RbCuCl3 (Pbcn): calculated and measured properties

Volume: calculated: r²SCAN+U+rVV10 24.7 Å³/atom; r2SCAN meta-GGA 25.92 Å³/atom; r²SCAN+rVV10 24.66 Å³/atom; DFT (PBE) 28.51 Å³/atom | lab: 25.63 Å³/atom (diffraction)